Calculated properties

Task: estimate the GGA-PBEsol result for the Mn-Fe-Ni compound MnFe6Ni7 (P4/mmm).
Answer: cell length a 2.455 angstrom and unit-cell edge length c 24.83 angstrom

Q: What does sX-LDA give for cadmium mercury telluride (Cd2HgTe3) (Pmn21)?
A: The calculated energy gap is 0.6 eV.

Q: What does HSE give for the neutral point defect Cu_Ni in Ni-Cu-In compound NiCu2In (P4/mmm) (32-atom simulation cell, with respect to the elemental phases) (remark: doubtful: it includes the strain energy of another functional's geometry)?
A: The formation energy is 0.2 eV.

Task: estimate the r²SCAN+rVV10 result for Ag substituting for Ir in Ti2CrIr (P4/mmm) (1 in 8).
Answer: spin polarisation in the vicinity of the Fermi level -57.62 % and maximum site-projected spin moment 1.775 Bohr magnetons

Q: What does HSE12 give for the point defect Mo_V (site 1 of 3) in V-Al compound V5Al (C2/m) (1 of 20 replaced)?
A: The density of states within about 0.4 eV of the Fermi energy is 0.522 states/eV per atom.

Q: What does r²SCAN give for the (1 0 1) face of Pd-Ni compound PdNi4 (I4/mmm) (10.1-Å-thick slab)?
A: The work function is 4.4 eV.

Q: What does HISS give for the (1 0 0) face of chromium manganese zinc fluoride (Cr2MnZnF8) (C2/m) (6.8-Å-thick slab) (remark: not the ground state)?
A: The calculated energy gap is 2.6 eV.

Q: What does GGA-PBEsol give for the point defect Ti_Yb in Yb-Hg compound YbHg (Pm-3m) (1 of 16 replaced) (remark: doubtful)?
A: The total magnetic moment per cell is 1.266 Bohr magnetons and the maximum site-projected spin moment is 1.033 Bohr magnetons.

Task: estimate the r²SCAN result for the Pd-Ag compound Pd5Ag3 (Fmmm).
Answer: density of states within about 0.4 eV of the Fermi energy 0.781 states/eV per atom

Task: estimate the HISS+SOC result for potassium niobium chloride (K2NbCl6) (P-3m1).
Answer: density of states within about 0.2 eV of the Fermi energy 0.543 states/eV per atom

Q: What does GGA-PBEsol give for the (11-20) face of Ba-Au-Zn-In compound BaAuZnIn (R3m) (11.4-Å-thick slab)?
A: The surface energy is 0.7 J m-2.

Q: What does WC give for vanadium replacing Cd (next to 4 Te) in ordered Mg0.5Cd0.5Se0.25Te0.75 (R3m) (1 of 8 replaced) (remark: doubtful)?
A: The calculated largest spacing between adjacent energy levels near the Fermi level is 0.718 eV.

Task: estimate the SG4 result for the (11-20) surface of RbKAg2Te2 (P-3m1) (11.8 Å film).
Answer: E_vac − E_VBM 4.2 eV

Task: estimate the GGA-PBEsol result for the (1 1 0) face of Ru-Rh-Ni-Al compound Ru2Rh2NiAl5 (P4mm) (6.3-Å-thick slab).
Answer: surface energy 2.3 J m-2

Task: estimate the DFT-LDA result for the La-Rh-In-Ga compound La3Rh2InGa2 (Amm2).
Answer: density of states within about 0.4 eV of the Fermi energy 0.790 states/eV per atom

Task: estimate the r²SCAN result for the point defect B_S in niobium sulfide (NbS) (P-3m1) (1 of 18 replaced) (remark: doubtful).
Answer: substitutional energy 1.2 eV

Q: What does GGA-PBEsol give for the Pt-Au compound Pt8Au (I4/mmm)?
A: The density of states within about 0.4 eV of the Fermi energy is 1.463 states/eV per atom.

Task: estimate the PET-OMAD-S (machine-learned potential) result for the (0 0 1) face of Sc-Ag-Ga compound Sc3Ag2Ga4 (C2/m) (7.3-Å-thick slab).
Answer: surface energy 1.2 J m-2

Q: What does HSE give for SnSi3C (R3m)?
A: The density of states within about 0.4 eV of the Fermi energy is 0.111 states/eV per atom.

Task: estimate the HSE result for the neutral point defect H_i in Pb2Bi2S3Po2 (P-3m1) (36-atom simulation cell, with respect to the elemental phases) (remark: doubtful: it includes the strain energy of another functional's geometry).
Answer: formation energy 2.1 eV

Q: What does r²SCAN give for the neutral point defect Ca_i in Ca2H3Br (P-3m1) (54-atom simulation cell, with respect to the elemental phases)?
A: The formation energy is 5.0 eV.

Task: estimate the GGA-PBEsol result for the point defect Ru_Pt in Cr3Si-type Nb3Pt (x_Ru = 25%).
Answer: density of states within about 0.4 eV of the Fermi energy 0.946 states/eV per atom

Q: What does HSE give for nickel zinc nitride (Ni6Zn2N) (Fm-3m) (remark: doubtful: it includes the strain energy of another functional's geometry)?
A: The heat of formation is -0.1 eV atom⁻¹.

Task: estimate the MACE-MPA-0 (machine-learned potential) result for the neutral point defect Ti_i in titanium platinum phosphide (TiPt5P) (P4/mmm) (28-atom simulation cell, with respect to the elemental phases).
Answer: formation energy 1.2 eV

Task: estimate the DSH result for juangodoyite Na2CuC2O6.
Answer: calculated HOMO-LUMO gap 8.087 eV and maximum site-projected spin moment 0.876 Bohr magnetons

Q: What does r²SCAN give for the point defect Sr_Ca in Ca-Pd-Al compound Ca2PdAl3 (P63/mmc) (1 of 12 replaced)?
A: The substitutional energy is 0.5 eV.

Q: What does r²SCAN give for a neutral Cl interstitial in Sc7CoCl12 (R-3) (40-atom cell)?
A: The maximum atomic displacement in the host lattice is 0.980 angstrom.

Task: estimate the DFT-LDA result for the (1 1 0) face of Ag-Ga compound Ag8Ga (I4/mmm) (12.1-Å-thick slab).
Answer: calculated energy gap 0.0 eV

Task: estimate the GGA-PBEsol result for Ru6TaMo5Ni4 (Fmm2).
Answer: volume per atom 14 Å³/atom

Q: What does PBEsol+SOC give for the (1 0 0) face of Co-Pt compound Co2Pt (Pnma) (5.1-Å-thick slab)?
A: The density of states within about 0.2 eV of the Fermi energy is 1.162 states/eV per atom, the maximum site-projected spin moment is 1.942 Bohr magnetons and the largest single-atom μ_orb (magnitude) is 0.177 Bohr magnetons.

Q: What does HSE give for cubic SrTiO3 (Pm-3m)?
A: The volume per atom is 12 Å³/atom.
Experimentally, it has a volume of 11.85 Å³/atom (diffraction).

Task: estimate the DD-PBE0 result for orthorhombic CsMnO4.
Answer: calculated largest spacing between adjacent energy levels near the Fermi level 5.734 eV and calculated HOMO-LUMO gap 5.734 eV